Calculated properties

r²SCAN predicts that CuAuGaBO4 in I-4, no. 82 has a volume per atom of 11 Å³ per atom.
Experimentally, WS2 (R3m) at ambient pressure has a volume of 17.74 Å³/atom (diffraction). HSE06+D3(BJ) gives 3R-WS2 in R3m (at 0.5 GPa) a volume per atom of 17 Å³ per atom.
GGA-PBEsol gives BaNi2Ga2 in I4/mmm a volume per atom of 18 Å³ per atom.
EAM (force field) gives Ti4Ag intermetallic in I4/mmm, no. 139 a volume per atom of 18 Å³ per atom.
In experiments on AlAs (F-43m), the volume is 22.67 Å³/atom (diffraction). TM predicts that AlAs (aluminum arsenide) has a volume per atom of 23 Å³ per atom.
PET-MAD-S 1.6 (machine-learned potential) gives LiBrF2 in R-3m, no. 166 a volume per atom of 15 Å³ per atom.
r²SCAN predicts that Hf2N2S in P-3m1, no. 164 (+0.75% [0001] uniaxial strain) has a volume per atom of 14 Å³ per atom.
As measured, NbCo2Ga (Fm-3m) has a volume of 13.17 Å³/atom (diffraction). GGA-PBEsol gives NbCo2Ga intermetallic in I4/mmm, no. 139 a volume per atom of 13 Å³ per atom.